{"compound": "Cd1 Ga1 In1 Te4", "space_group": "#16", "method": "DFT-LDA", "hole mass (harmonic mean over directions) [m_e]": 0.203}
{"compound": "O6 Pb2 Ru1 Ti1", "space_group": "#87", "system": "-0.8% strain applied along the [001] axis", "method": "SevenNet-0 (machine-learned potential)", "energy relative to the unstrained cell [meV/atom]": 0.400, "uniaxial stress, positive in tension [GPa]": -1.291}
{"compound": "Hg1 In1", "space_group": "#166", "system": "(0001) biaxial strain, ε = -2.4%", "method": "r²SCAN", "remark": "doubtful: the k-mesh, or the interpolation on it, may be too coarse; without LO-TO splitting", "highest zone-center phonon [cm⁻¹]": 127}
{"compound": "Se1 Sn2 Te1", "system": "2D sheet, same cell size and shape as Ge2SeTe", "method": "rev-vdW-DF2", "remark": "doubtful: the cells may differ in a second way, such as a distortion that only some of them made, so their differences needn't come from the stated change", "density of states within about 0.2 eV of the Fermi level [states/eV per atom]": 0.139}
{"compound": "Ag2 Ga2 Se1 Te3", "space_group": "#25", "system": "at 4.5 gigapascals", "method": "GGA-PBEsol", "remark": "doubtful", "density of states within about 0.2 eV of the Fermi level [states/eV per atom]": 0.419}
{"compound": "Ge1 O8 Si2 Zr1", "space_group": "#119", "method": "GGA-PBEsol", "electron effective mass [electron masses]": 0.38}
{"compound": "Al4 As1 Sb3", "space_group": "#65", "method": "r²SCAN", "formation energy [eV per atom]": 0.27}
{"compound": "S7 Se1 W4", "space_group": "#156", "system": "(0001) biaxial strain, ε = -0.5%", "method": "PET-MAD-S 1.6+D3(BJ) (machine-learned potential)", "energy relative to the unstrained cell [meV/atom]": 0.928, "mean in-plane stress, positive in tension [GPa]": -1.619}
{"compound": "O9 Pb3 Sn1 Ti2", "space_group": "#6", "system": "(001) biaxial strain, ε = +2.25%", "method": "GGA-PBEsol", "remark": "doubtful", "electron effective mass [electron masses]": 3.93}
{"compound": "SnSi5C6", "space_group": "P3m1", "system": "-1.5% biaxial strain in the (0001) plane", "method": "GFN1-xTB (tight binding)", "computed smallest direct gap [eV]": 2.645}
{"compound": "In1 O3 V1", "space_group": "#161", "system": "-1.2% strain applied along the [0001] axis", "method": "GGA-PBEsol", "magnetic moment [μB per atom]": 0.39}
{"compound": "Ni1 O2 Zn1", "space_group": "#166", "method": "DFT-LDA", "density of states within about 0.2 eV of the Fermi level [states/eV per atom]": 0.530, "spin polarisation near the Fermi level [%]": -64.58, "largest spin moment on one atom [μB]": 1.366}
{"compound": "2H-tin disulfide", "method": "DFT-LDA", "remark": "without LO-TO splitting", "highest zone-center phonon [cm⁻¹]": 337, "experiment": "highest zone-centre phonon 339 cm⁻¹ (single crystal, room-temperature far-infrared reflectivity)"}
{"compound": "Ir1 Ni1 Si2 Ti2", "space_group": "#11", "system": "+0.75% strain applied along the [001] axis", "method": "GGA-PBE", "longest distance from Si to its first shell of neighbours [Å]": 2.693, "mean transverse strain [%]": -0.246}
{"compound": "rhodium germanide (RhGe)", "space_group": "#62", "method": "GGA-PBE", "density of states within about 0.2 eV of the Fermi level [states/eV per atom]": 0.483}
{"compound": "Al1 In2 N3", "space_group": "#164", "system": "at 2 gigapascals", "method": "GGA-PBEsol", "computed band gap [eV]": 0.99}
{"compound": "cubic potassium niobate", "method": "HSE03", "computed smallest direct gap [eV]": 3.096}
{"compound": "KBiF4", "space_group": "Cmmm", "method": "GGA-PBEsol", "lowest optical phonon at the zone centre (negative if imaginary) [cm⁻¹]": -48.44}
{"compound": "barium hydride iodide (BaHI)", "space_group": "#129", "method": "LDA (VWN)", "electron effective mass [electron masses]": 0.45}
{"compound": "Pt1 S2 Se2 Ti1", "space_group": "#164", "system": "(0001) biaxial strain, ε = +3%", "method": "rev-vdW-DF2", "computed band gap [eV]": 0.00}
{"compound": "S7 Sn6 Zn1", "space_group": "#119", "method": "DFT-LDA", "density [g/cm³]": 4.567, "mean distance to the nearest neighbour [Å]": 2.589, "lattice constant a [Å]": 3.747, "lattice constant c [Å]": 51.89, "mean distance from the Sn site to its 4 nearest neighbours [Å]": 2.698}
{"compound": "galena (PbS)", "space_group": "Fm-3m", "method": "GGA-PBEsol", "remark": "without LO-TO splitting", "highest zone-center phonon [cm⁻¹]": 77, "experiment": "highest zone-centre phonon 65 cm⁻¹ (at 300 K)"}
{"compound": "Ga2SeS", "system": "sheet", "method": "r²SCAN", "remark": "doubtful", "ionization energy [eV]": 6.40}
{"compound": "Cl3 P1 Sc2", "space_group": "#123", "system": "-1.5% strain applied along the [110] axis", "method": "PW91", "volume [Å³ per atom]": 22.7}